Simulation summary

Crystal; Space group; Case; Functional; Result; experiment
intermetallic Ni2Au3Al3; P4mm; -; WC; density of states N(E) averaged over approximately EF ± 0.2 eV 0.382 states/eV per atom; -
PbSnSb2 (lead tin antimonide); P-6m2; -; WC; "density of states N(E) averaged over approximately EF ± 0.2 eV 0.236 states/eV per atom; ⟨vF⟩ 6.942 10⁵ m/s"; -
intermetallic NiFe; Pm-3m; -; r²SCAN; "density of states N(E) averaged over approximately EF ± 0.2 eV 1.263 states/eV per atom; ⟨vF⟩ 2.975 10⁵ m/s; degree of spin polarisation around EF -77.14 %; highest spin moment of any atom 3.047 μB"; NiFe (alloy, Fm-3m): ordered moment 2.6 μB (for Fe, neutron diffuse scattering)
TaVS5 (tantalum vanadium sulfide); I4mm; at 3 GPa; GGA-PBE; density of states N(E) averaged over approximately EF ± 0.2 eV 0.534 states/eV per atom; -